Calculated properties

formula	space group	case	functional	calculated E_g [eV]	observed
KHF2 (potassium bifluoride)	R-3m	-	PBEsol	6.71	-
BaLaPd2As2	P-3m1	-	r2SCAN	0.00	-
W2CuPd3	Pmm2	on the lattice of W2PtPd3	HSE06	0.00	-
CaClI	C2/m	uniaxial strain ε = -3% along [001]	LDA (VWN)	3.95	-
Cd5MgS4Se2	P-3m1	-	HSE06	0.69	-
LaYO3	R-3	-	mBEEF	4.86	-
Sc3Ge	Pm-3m	-	TPSS	0.00	-
ordered ZnS0.6Se0.2Te0.2	R3m	-	HSE12s	1.24	-
downeyite (selenium dioxide)	-	(001) plane strained biaxially by -1%	HSE06+D3(BJ)	5.16	-
GaAl2N3	Immm	uniaxial strain ε = -1.6% along [010]	HSE06	4.20	GaAl2N3 (alloy, P63mc): band gap 4.87 eV (film, optical transmittance and reflectance)
W4Nb3Mo	Cm	-	r2SCAN+D3(BJ)	0.00	-
Zr2AlSi2	C2/c	-	r2SCAN	0.00	-